HSE06 predicts that tetragonal Hf₂Pd₃Ag (P4mm) (+0.5% uniaxial strain along [001]) has an atomic volume of 17.3 A^3/atom.
HSE06 predicts that rhombohedral InCrO₂ (R3̄m) (+1.5% biaxial strain in the (11-20) plane) has a maximum local spin moment of 2.645 μB, a strain energy per atom of 6.619 meV atom⁻¹ and an average in-plane normal stress (+ tensile, − compressive) of 5.441 GPa.
r2SCAN+rVV10+SOC predicts that rhombohedral GeSe (R3̄m) has an atomic volume of 23.7 A^3/atom. Measurements on GeSe (Pnma) find a volume of 22.57 Å³/atom (diffraction).
HSEsol predicts that orthorhombic Mn₄TlAl (Cmmm) has a calculated band gap Eg of 0.00 eV.
PBEsol predicts that AuInS2 (R-3m) (remark: doubtful) has an εs of 11.8.
r2SCAN gives rhombohedral SrIrGe₂ (R3̄m) (+1.5% biaxial strain in the (0001) plane) (remark: without LO-TO splitting) an ω_max(Γ) of 187 1/cm.
PBEsol gives rhombohedral PdRuF₆ (R3̄) (+1% biaxial strain in the (0001) plane) (remark: doubtful: two programs disagree under PBEsol) an electronic DOS in a window of about ±0.2 eV centered on the Fermi energy of 0.775 states/eV per atom.
HSE06 gives NbZrGe2As2 (P4mm) (remark: without LO-TO splitting) an ω_max(Γ) of 271 1/cm.
PBEsol predicts that ZrTa3Nb4 (P4/mmm) (remark: without LO-TO splitting) has an ω_max(Γ) of 198 1/cm.
MACE-MPA-0 (machine-learned potential) gives Ni3Sn (P63/mmc) (+1.2% uniaxial strain along [1-100]) a strain energy per atom of 0.989 meV atom⁻¹ and a uniaxial stress (+ tensile, − compressive) of 2.029 GPa.
LDA predicts that tetragonal Na₂CuPS₄ (I4̄) has an εs of 13.7.
r2SCAN gives orthorhombic ordered GaAs₀.₈Sb₀.₂ (Imm2) a calculated band gap Eg of 0.52 eV.
HSE06 predicts that cubic V₆NiPt (Pm3̄) (on the lattice of Ta6NiPt) has a calculated band gap Eg of 0.00 eV.
HSE06 gives trigonal BaMg₅P₄ (P3̄m1) a calculated band gap Eg of 1.49 eV.
vdW-DF-cx gives trigonal Pt₇Ni₂ (P3̄1m) (at 5 GPa) an electronic DOS in a window of about ±0.2 eV centered on the Fermi energy of 1.617 states/eV per atom and a maximum local spin moment of 0.839 μB.
PET-MAD-S 1.6 (machine-learned potential) gives monoclinic Ca₃Mg₃La₄ (P2/m) (remark: doubtful) a formation energy per atom of -0.04 eV per atom.